DFT results

Q: What does r²SCAN give for lanthanum vanadite (No. 62)?
A: The V/N is 12.1 Å^3/atom.
Measurements on it find a volume of 12.11 Å³/atom (diffraction).

Task: estimate the r2SCAN+rVV10 result for Ba₉Sb₂Te₆ (No. 148).
Answer: V/N 46.5 Å^3/atom

Q: What does r²SCAN give for ZnHf2N3 (R3m)?
A: The V/N is 11.9 Å^3/atom.

Q: What does r²SCAN give for Zn₂P₃N₆ (No. 217)?
A: The V/N is 11.7 Å^3/atom.

Q: What does r²SCAN give for Ta₂Pt₂C (No. 164)?
A: The V/N is 14.6 Å^3/atom.

Task: estimate the r2SCANh result for Cu8HgCd15In7BS32 (P1).
Answer: V/N 22.8 Å^3/atom

Task: estimate the HSE result for LiPb₃SiSe₄Br₃ (No. 156).
Answer: V/N 39.8 Å^3/atom

Q: What does r2SCAN+rVV10 give for Zr(CO₃)(OH)₂ (No. 4)?
A: The V/N is 8.3 Å^3/atom.

Task: estimate the r²SCAN result for Hf4Ti3In2PbB6N2 (P3m1).
Answer: V/N 13.3 Å^3/atom

Task: estimate the r²SCAN result for Li2WO4 (I41/amd).
Answer: V/N 10.7 Å^3/atom
Experiment gives it a volume of 10.73 Å³/atom (diffraction).

Task: estimate the vdW-DF-cx result for K2Sr8Te9 (R-3m).
Answer: V/N 36.6 Å^3/atom

Q: What does HSE give for In7AlP8 (F-43m)?
A: The V/N is 25.0 Å^3/atom.

Q: What does r2SCAN+rVV10 give for Ni3Bi2S2 (C2/m)?
A: The V/N is 18.0 Å^3/atom.
Measurements on it find a volume of 18.28 Å³/atom (diffraction).

Task: estimate the r²SCAN result for Al17P18H3 (Cm).
Answer: V/N 19.7 Å^3/atom

Task: estimate the r²SCAN result for Ca₃AgZnAl₁₁Te₂₀ (No. 1).
Answer: V/N 32.0 Å^3/atom

Q: What does r2SCAN+rVV10 give for KPtVS4 (P42/mnm)?
A: The V/N is 25.4 Å^3/atom.

Q: What does r2SCAN+rVV10 give for Cd₃TeSe₂ (No. 156)?
A: The V/N is 30.4 Å^3/atom.

Q: What does r2SCAN+rVV10 give for U3ScSb5 (P63/mcm)?
A: The V/N is 25.9 Å^3/atom.
As measured, it has a volume of 25.30 Å³/atom (293 K, diffraction).

Task: estimate the r²SCAN result for Ta31CuC32 (Pm-3m) (no spin).
Answer: V/N 11.1 Å^3/atom

Task: estimate the r2SCAN+U+rVV10 result for Cu₉O₈(O₂) (No. 14).
Answer: V/N 10.2 Å^3/atom

Task: estimate the r²SCAN result for Ti3Os2Ir2Si (Pn-3m).
Answer: V/N 14.2 Å^3/atom

Task: estimate the r²SCAN result for HfMoGa₆ (No. 65).
Answer: V/N 15.7 Å^3/atom

Q: What does r²SCAN give for Mn₂Ir₃Ge₂ (No. 139)?
A: The V/N is 15.0 Å^3/atom.

Task: estimate the r²SCAN result for Ti2Pt3B6 (R-3m) (no spin).
Answer: V/N 10.1 Å^3/atom

Q: What does r2SCAN+U give for CoSi2O6 (C2)?
A: The V/N is 13.6 Å^3/atom.

Task: estimate the r²SCAN result for YAl2N3 (Cmc21).
Answer: V/N 12.4 Å^3/atom

Q: What does r2SCAN+rVV10 give for GaCH₃Te (No. 5)?
A: The V/N is 15.7 Å^3/atom.

Q: What does HSE give for Cs₂GeSe₃ (No. 12)?
A: The V/N is 39.8 Å^3/atom.

Q: What does r2SCAN+rVV10 give for GeTa₄S₈ (No. 194)?
A: The V/N is 19.8 Å^3/atom.

Task: estimate the r²SCAN result for AcAg₃₅ (No. 187).
Answer: V/N 18.0 Å^3/atom

Task: estimate the r²SCAN result for GdSnI₈O₂₃F (No. 1).
Answer: V/N 16.7 Å^3/atom

Task: estimate the r2SCAN+U result for TiV₄O₁₂ (No. 148).
Answer: V/N 15.5 Å^3/atom